First-principles data

## V3Pb (space group P63/mmc), -0.5% biaxial strain in the (0001) plane
GGA-PBEsol results
computed VBM–CBM gap: 0.00 eV
experimental value: unstrained V3Pb (A15, Pm-3n): band gap = 0 eV (a metal, no gap)

## alpha-quartz silicon(IV) oxide, +2.25% uniaxial strain along [0001], other dimensions held
HSE06@PBE results
computed VBM–CBM gap: 7.61 eV
experimental value: unstrained SiO2 (quartz, P3121): band gap = 9.0 eV (approximate)

## t-zirconium(IV) oxide, +1.5% shear strain between [001] and [100]
GW (G0W0 from PBE) results
computed VBM–CBM gap: 5.47 eV
experimental value: unstrained ZrO2 (tetragonal, P42/nmc): band gap = 5.8 eV

## zirconium orthogermanate (space group I-4m2, tetragonal), +4.5% biaxial strain in the (110) plane
HSEsol results
computed VBM–CBM gap: 4.36 eV

## Zn3Sb2O8 (space group C2/c)
GGA-PBEsol results
computed VBM–CBM gap: 1.31 eV

## zirconium chloride (space group P2/c, monoclinic)
HSE03 results
computed VBM–CBM gap: 4.58 eV

## ordered In0.2Al0.8Sb (space group R3m, rhombohedral), at 3 GPa
PBE0 results
computed VBM–CBM gap: 2.13 eV

## SnSi3 (space group P-4m2)
HSEsol results
computed VBM–CBM gap: 0.72 eV

## ordered Cd0.375Hg0.375Zn0.25Se (space group Cmm2, orthorhombic)
GGA-PBEsol results
remark: doubtful: the gap is so narrow that the bands may be crossed or inverted
computed VBM–CBM gap: 0.02 eV

## CuGeSSe (space group Pm)
LAK results
computed VBM–CBM gap: 0.00 eV

## CdScInO4 (space group R3m, rhombohedral), +3% uniaxial strain along [0001]
GGA-PBEsol results
computed VBM–CBM gap: 1.04 eV

## PdTe2 (space group Pbca)
HSE06 hybrid DFT results
remark: doubtful: the step to a band edge, which was taken from another method's bands, may not hold here
computed VBM–CBM gap: 0.00 eV
experimental value: PdTe2 (C6, P-3m1): band gap = 0 eV (a metal, no gap)

## HgZnSe2 (space group P3m1), +0.8% biaxial strain in the (10-10) plane
r2SCAN meta-GGA results
computed VBM–CBM gap: 0.18 eV

## ordered Sn0.125Si0.375Ge0.5 (space group Amm2, orthorhombic), -1.2% biaxial strain in the (010) plane
mBJ results
computed VBM–CBM gap: 0.38 eV

## SnPtS2Se2 (space group Pm)
r2SCAN0 results
computed VBM–CBM gap: 1.56 eV

## SnHfSi2O8 (space group Pmmm)
HSE06 hybrid DFT results
computed VBM–CBM gap: 3.48 eV

## HfSiO4 (space group P-3m1), on the lattice of GeSiO4
HSE06@PBE results
computed VBM–CBM gap: 5.39 eV
experimental value: unstrained HfSiO4 (amorphous): band gap = 6.0 eV

## ordered Rb0.5Li0.5TaO3 (space group Pmm2, orthorhombic)
HSE06@PBE results
computed VBM–CBM gap: 4.00 eV

## Pb2ZrSnO6 (space group Amm2)
GGA-PBE results
computed VBM–CBM gap: 2.26 eV

## ZrTaCN (space group P4/mmm, tetragonal), -0.8% uniaxial strain along [001]
r2SCAN meta-GGA results
computed VBM–CBM gap: 0.00 eV

## pyrochlore AgTaO3 (space group Fd-3m), +2.4% biaxial strain in the (110) plane, other dimensions held
GGA-PBE results
computed VBM–CBM gap: 0.88 eV

## TiSiC2 (space group P3m1, trigonal), P3m1 order with 38% unlike pairs
GGA-PBE results
computed VBM–CBM gap: 0.84 eV

## AlB2N2P (space group P3m1, trigonal)
revPBE results
computed VBM–CBM gap: 0.69 eV

## Pb2NiWO6 (space group Fm-3m)
mBJ results
computed VBM–CBM gap: 3.00 eV

## Mo2AuGa (space group P4/mmm, tetragonal)
vdW-DF-cx results
computed VBM–CBM gap: 0.00 eV

## Y2AlN3 (space group C2/m), on the lattice of Sc2AlN3
GGA-PBEsol results
computed VBM–CBM gap: 0.00 eV

## ordered Hf0.25Zr0.75O2 (space group Amm2, orthorhombic), at 15 GPa
GGA-PBE results
computed VBM–CBM gap: 4.10 eV

## InGaO3 (space group R3c, rhombohedral)
PBE+D3(BJ) results
computed VBM–CBM gap: 1.81 eV
experimental value: InGaO3 (β-Ga2O3 type, C2/m): band gap = 3.3 eV (approximate)

## α-PbO (space group P4/nmm)
rev-vdW-DF2 results
computed VBM–CBM gap: 1.31 eV
experimental value: band gap = 1.8 eV (tetragonal alpha-PbO (litharge), single crystal, reflectivity)

## H (space group I4/mmm), -1.2% uniaxial strain along [001]
HSE06 hybrid DFT results
computed VBM–CBM gap: 10.36 eV
experimental value: unstrained H2 (solid, P63/mmc): optical gap = 11.1 eV (solid hydrogen, absorption edge, approximate)

## H3AlO3 (space group P212121, orthorhombic), -2% biaxial strain in the (001) plane
DFT-LDA results
computed VBM–CBM gap: 5.92 eV

## cubic strontium zirconium trioxide (space group Pm-3m, cubic)
r2SCAN meta-GGA results
computed VBM–CBM gap: 3.87 eV